DFT results

crystal & space group & system & method & remark & result & lab value \\
\hline
I-Cu$_2$S$_4$W & No. 121 & - & rev-vdW-DF2 & - & a-axis length 5.417 Å; unit-cell parameter c 10.09 Å; density 4.923 g/cc; average nearest-neighbor distance 2.267 Å & a = 5.444, c = 10.069 Å (powder XRD) \\
LiMgFeO3 & Imm2 & - & r2SCAN0 & - & calculated bandgap 4.90 eV & - \\
B2 FeSi & - & -1.5% [001] uniaxial strain & DFT-LDA & doubtful & Fermi-surface average of v$_F$ 1.786 10⁵ m/s & - \\
MnCo4Al2Cd & Pmmm & on the lattice of MnCo4Al2In & hybrid DFT (HSE06) & - & near-Fermi-level density of states (DOS, window half-width ≈ 0.2 eV) 0.361 states/eV per atom; spin polarization ratio near the Fermi energy -28.40 %; largest atomic spin magnetic moment 3.838 μ_B & - \\